When KThCuS3 (Cmcm) is measured, the optical gap is 2.95 eV (at an unstated temperature, by optical spectroscopy). According to HSE06, KThCuS3 (Cmcm, No. 63) has a calculated maximum bandgap in the neighbourhood of the Fermi energy of 2.990 eV and a calculated E_gap (HOMO-LUMO) of 2.990 eV.
At the DD-RSH-CAM level, ordered Rb0.5Li0.5AgBr2 (I222, No. 23) shows a calculated maximum bandgap in the neighbourhood of the Fermi energy of 4.204 eV and a calculated E_gap (HOMO-LUMO) of 4.204 eV.
According to B3LYP, ordered PbSnS0.5Se1.5 (R-3m, No. 166) has a calculated maximum bandgap in the neighbourhood of the Fermi energy of 0.703 eV and a calculated E_gap (HOMO-LUMO) of 0.703 eV.
At the HSE06 level, a Zr_Ta center in Na2LiTaS4 (P-42m, No. 111) (1 in 4) shows a calculated maximum bandgap in the neighbourhood of the Fermi energy of 3.629 eV, a net spin magnetisation per cell of 1 Bohr magnetons and a max. atomic spin moment ms of 0.158 Bohr magnetons.